DFT results

wolframite InTaO4, +1% uniaxial strain parallel to [010] | r²SCAN | V/N: 12.1 Å^3/atom; vs observed: unstrained InTaO4 (P2/c): volume = 11.98 Å³/atom (diffraction)
SrCa2I6 (P-6, hexagonal) | r²SCAN | calculated VBM–CBM gap: 3.33 eV
ordered Hg0.75Zn0.25Se (R3m, rhombohedral), -1% (11-20) biaxial strain | Stillinger-Weber (force field) | minimum optical phonon frequency ω_min at the Γ point (imaginary modes negative): 30.90 cm^-1
AuCuIn4 (P4/mmm, tetragonal), +1% biaxial strain parallel to (110), zero out-of-plane strain | PBEsol (remark: without LO-TO splitting) | highest-frequency Γ mode without LO–TO splitting: 159 cm^-1
CsRbLa2O4 (P-6m2), +3% biaxial strain in the (0001) plane | PBEsol | energy relative to the unstrained structure: 20.60 meV per atom | half-trace of the in-plane stress tensor (compression negative): 5.339 GPa
ordered Mg0.5Zn0.5O (Pmmn, orthorhombic) | PET-OMat-S (machine-learned potential) | isotropic average of the lattice thermal conductivity tensor at 300 K: 8.502 W/m-K | mean phonon thermal conductivity κph at 300 K, excluding phonon-isotope scattering: 8.606 W/m-K
ordered ZnS0.5Se0.5 (P-4m2, tetragonal), +1.6% (001) biaxial strain | PBEsol (remark: without LO-TO splitting) | highest-frequency Γ mode without LO–TO splitting: 306 cm^-1
BaCd2C3N6 (C2/m, monoclinic) | PBEsol | V/N: 14.8 Å^3/atom
Cd2Sn3O8 (C2/m), at 1.5 GPa | PBEsol | calculated minimum direct energy gap: 1.241 eV
Li2BaMg2Ga2 (R-3m, rhombohedral), same cell size and shape as Li2BaMg2Si2 | PBEsol | nearest-neighbor distance averaged over all atoms: 2.797 Å | average of the 7 shortest interatomic distances from the Ga site: 2.786 Å
AgIn4 (C2/m, monoclinic) | r²SCAN | heat of formation: 0.02 eV per atom
YBiO4 (I41/amd, tetragonal) | MACE-MPA-0 (machine-learned potential) | V/N: 16.2 Å^3/atom
NaGaTe2 (I-42d, tetragonal) | MACE-MPA-0 (machine-learned potential) | highest Γ-point phonon frequency of the simulation cell: 187.6 cm^-1
BaLaTi2O5 (P4/mmm, tetragonal) | r²SCAN | lattice parameter along the a axis: 3.981 Å | cell length c: 7.668 Å | density: 6.175 g/cm^3 | nearest-neighbor distance averaged over all atoms: 2.157 Å
Mg3CdSe2Te2 (R3m, rhombohedral) | r²SCAN | calculated minimum direct energy gap: 1.712 eV
ordered Mg0.5Hg0.5Te (Pmn21, orthorhombic) | HISS (remark: without LO-TO splitting) | highest-frequency Γ mode without LO–TO splitting: 238 cm^-1
TlGa3Te4S4 (P1, triclinic) | N12 | V/N: 26.8 Å^3/atom
ZnV2Ga4 (I4/mmm, tetragonal) | PET-OMAD-S (machine-learned potential) | V/N: 15.1 Å^3/atom
ordered HfTe0.25Se0.75 (I4mm, tetragonal) | rev-vdW-DF2 (remark: doubtful: it includes the strain energy of another functional's geometry) | energy relative to the composition-weighted average of HfTe and HfSe in their P4/nmm forms: 6.880 meV per atom
Mg2CdTeSe2 (Cc, monoclinic) | r²SCAN | heat of formation: -1.10 eV per atom
HgSb2Se2Cl2 (C2/m, monoclinic), +0.8% (001) biaxial strain | r²SCAN | lattice parameter along the a axis: 14.96 Å | b: 4.001 Å | cell length c: 7.282 Å | density: 5.364 g/cm^3 | nearest-neighbor distance averaged over all atoms: 2.798 Å | smallest first-neighbour distance of selenium: 2.640 Å
NbAuAl (I4mm) | MS2 | density of states within about 0.2 eV of the Fermi energy: 0.563 states/eV per atom | average electron speed at the Fermi level: 3.793 10⁵ m/s | energy relative to the P63/mmc phase: -8.36 meV per atom
LaPbO2Br (I4mm, tetragonal), +2% (001) biaxial strain | r²SCAN | V/N: 22.7 Å^3/atom
hexagonal Mn3Ge, -1.5% uniaxial strain parallel to [0001] | BLYP | total magnetic moment per atom: 1.56 Bohr magnetons per atom; vs observed: unstrained Mn3Ge (D0_22, I4/mmm): saturation moment per atom = 0.23 μB (298 K, composition Mn3.4Ge)
In2Sn (C2/m, monoclinic) | optB86b-vdW (remark: doubtful) | density of states within about 0.2 eV of the Fermi energy: 0.444 states/eV per atom
TiTaNb2 (F-43m) | PET-OMat-S (machine-learned potential) | bulk modulus: 147 GPa
K5NCl2 (R-3m, rhombohedral) | PET-MAD-S 1.6 (machine-learned potential) | polycrystalline shear modulus in the Voigt-Reuss-Hill approximation: 7.18 GPa | modulus of elasticity (Hill average): 18.70 GPa | elastic modulus C11: 25.78 GPa | elastic modulus C12: 12.48 GPa | elastic modulus C13: 12.32 GPa | elastic modulus C33: 18.44 GPa
BiFeO3 (R-3c, rhombohedral) | PBEsol (remark: doubtful) | heat of formation: -1.21 eV per atom
ordered In0.75Ga0.25N (P3m1, trigonal) | B1WC | calculated VBM–CBM gap: 0.88 eV
ErSeF (P4/nmm, tetragonal) | r²SCAN | calculated VBM–CBM gap: 0.00 eV
Cs3NaTe (Pm-3m) | SOGGA | bulk modulus: 7 GPa
NaInGeO4 (I-4, tetragonal) | HSE06 | calculated VBM–CBM gap: 4.16 eV